Computed values

Formula & Space group & System & experiment & Functional & Remark & Result \\
\hline
ordered Ba$_{0.5}$Sr$_{0.5}$Mg$_{2}$CuIn & P4mm & 1 + 1 superlattice & - & HSE06 & - & N(E) within ~0.4 eV of E$_{F}$ 0.524 states/eV per atom \\
MgMnMo$_{2}$O$_{8}$ & P$\bar{1}$ & 2 + 2 superlattice & - & r2SCAN & not the ground state & E$_{form}$ -2.4 eV per atom \\
ordered InAsTe$_{0.5}$S$_{0.5}$Se$_{2}$ & P3m1 & 1 + 1 superlattice & - & r²SCAN+rVV10 & - & computed E$_{g}$ 0.4 eV \\
GaTeSiAs & - & two-dimensional (2D) nanosheet, two layers, turned 180°, Te over Si & - & r²SCAN+D3(BJ) & - & interlayer binding energy of the bilayer 0.271 J/m2 \\
Ga$_{2}$VPO$_{8}$ & P$\bar{4}$ & 1 + 1 superlattice & - & PBEsol & - & volume 17 Å³ per atom \\
ordered RuCoCuAl$_{0.5}$Ga$_{0.5}$ & P4mm & 1 + 1 superlattice & - & PBEsol+SOC & - & net magnetic moment μ 0.4 Bohr magnetons per atom \\
NbRuO$_{4}$ & Cmmm & 1 + 1 superlattice & - & r2SCAN & - & N(E) within ~0.4 eV of E$_{F}$ 0.644 states/eV per atom \\
inverse Heusler Fe$_{2}$CoGe & - & - & - & LAK & - & power reflection coefficient at 589 nm 57.88 %; n(589 nm) 2.978; k at 589 nm 3.530; n(193 nm) 2.126; k at 193 nm 1.697 \\
TaSeS & R3m & 1 + 1 superlattice & - & rev-vdW-DF2 & - & N(E) within ~0.4 eV of E$_{F}$ 0.489 states/eV per atom \\
GaBiS & C2/m & - & - & LDA & doubtful: it includes the strain energy of another functional's geometry & E$_{form}$ -0.4 eV per atom \\
Ba$_{4}$Pt$_{2}$CuAu & R3m & 2 + 2 superlattice & - & r2SCAN & - & mass density 6.358 g/cm³; mean NN distance 3.003 Å; a 4.647 Å; unit-cell parameter c 100.6 Å; average distance between Cu and its 3 nearest neighbours 2.683 Å; average distance between Au and its 3 nearest neighbours 2.683 Å \\
Ta$_{4}$VW & Pmmm & 1 + 1 superlattice & - & PBEsol+DMFT & - & largest local d moment surviving at long times in the paramagnet 0.551 μB; instantaneous d-shell moment (maximum over sites) 1.931 μB; quasiparticle mass enhancement factor m*/m$_{b}$ 1.164 \\
SrH$_{2}$S$_{2}$ & - & two-dimensional (2D) nanosheet, two layers, parallel, H over S & - & rVV10 & - & CBM depth below vacuum 1.8 eV \\
Co4Ni & Immm & - & - & EAM (force field) & - & volume 11 Å³ per atom \\
SrCaMgGa7 & Pmm2 & 1 + 1 superlattice & - & r2SCAN & - & E$_{form}$ -0.4 eV per atom \\
Zr$_{3}$Cd & Pm$\bar{3}$n & - & - & revTPSS & doubtful: it includes the strain energy of another functional's geometry & E$_{form}$ -0.1 eV per atom \\
EuFCl & P4/nmm & - & - & WC & - & net magnetic moment μ 2.3 Bohr magnetons per atom \\
Ca$_{2}$Pt$_{2}$Al & Immm & - & - & r2SCAN & - & a 4.128 Å; unit-cell parameter b 5.706 Å; unit-cell parameter c 9.037 Å; mass density 7.759 g/cm³; mean NN distance 2.736 Å; average distance between Al and its 4 nearest neighbours 2.518 Å \\
YGaSi2 & P4/mmm & - & - & PBEsol & - & volume 18 Å³ per atom \\
AgNi & Cmmm & - & - & LDA & doubtful: it includes the strain energy of another functional's geometry & E$_{form}$ 0.2 eV per atom \\
CoIr$_{2}$PdSi$_{2}$Ge$_{2}$ & Pm & 1 + 1 superlattice & - & r2SCAN & - & computed E$_{g}$ 0.0 eV \\
RuPtCoNi$_{2}$Al$_{3}$ & R3m & 1 + 1 superlattice & - & HSE06 & doubtful: it includes the strain energy of another functional's geometry & E$_{form}$ -0.7 eV per atom \\
Pd$_{6}$CuAuIn$_{2}$ & C2 & 1 + 1 superlattice & - & r²SCAN+SOC & doubtful: it includes the strain energy of another functional's geometry & E$_{form}$ -0.4 eV per atom \\
rock salt tin telluride & - & - & volume 31.11 Å³/atom (diffraction) & r2SCAN & - & volume 32 Å³ per atom \\
Nb$_{2}$CoIrSi$_{2}$ & P$\bar{4}$m2 & 2 + 2 superlattice & - & HSE06 & - & bulk modulus B 222 GPa \\
ordered Sn$_{0.5}$Ge$_{0.5}$Te & - & two-dimensional (2D) nanosheet & - & r²SCAN+rVV10 & - & E$_{form}$ 0.0 eV per atom \\
Ga$_{6}$N$_{3}$P$_{2}$As & Pm & - & - & r2SCAN & - & N(E) within ~0.4 eV of E$_{F}$ 0.025 states/eV per atom \\
Cu$_{2}$CdGeSe$_{2}$S$_{2}$ & P$\bar{4}$2m & 2 + 2 superlattice & - & HSE06 & - & volume 22 Å³ per atom \\
LaGaSe$_{2}$ & Pmn2$_{1}$ & - & - & MS-PBEl & - & strong-absorption edge at α = 10 × 10⁴ cm⁻¹ 2.074 eV; power reflection coefficient at 589 nm 42.21 %; n(589 nm) 4.641; k at 589 nm 0.550; n(193 nm) 1.395; k at 193 nm 2.347 \\
zinc blende silicon carbide & - & - & electron mass 0.31 m_e (zincblende) & GFN1-xTB (tight binding) & - & average electron effective mass 0.43 m0 \\
ordered In$_{0.5}$Ga$_{0.5}$P & Cmmm & 3 + 3 superlattice & In0.5Ga0.5P (alloy, F-43m): electron mass 0.092 m_e (film, optically detected cyclotron resonance) & HSE06 & doubtful & average electron effective mass 0.30 m0 \\
Ba$_{2}$Co$_{3}$Rh$_{3}$Pb$_{4}$ & P6/mmm & 1 + 1 superlattice & - & PBEsol+SOC & doubtful & N(E) within ~0.4 eV of E$_{F}$ 0.916 states/eV per atom; largest atomic spin magnetic moment 0.474 μB \\